At the r2SCAN level, PbLaBi3Si3O13 (space group P63) shows a cell volume per atom of 14.2 Å3/atom.

According to r2SCAN+U, SrCaCr(PO4)2 (space group #2) has a cell volume per atom of 12.7 Å3/atom.

According to r2SCAN, La4TiV4O15 (space group #15) has a cell volume per atom of 12.1 Å3/atom.

Measurements on GdB3O6 (C2/c) find a volume of 9.81 Å³/atom (diffraction). According to r2SCAN, GdB3O6 (gadolinium metaborate) (space group #9) has a cell volume per atom of 13.9 Å3/atom.

At the r2SCAN level, NiAgAl2 (space group #225) shows a cell volume per atom of 13.8 Å3/atom.

At the r2SCAN+rVV10 level, TlNbSe3 (space group #62) shows a cell volume per atom of 25.6 Å3/atom.

According to r2SCAN, Co4Si7P (space group #215) has a cell volume per atom of 12.4 Å3/atom.

According to r2SCAN, CaNiSn3 (space group #107) has a cell volume per atom of 23.7 Å3/atom.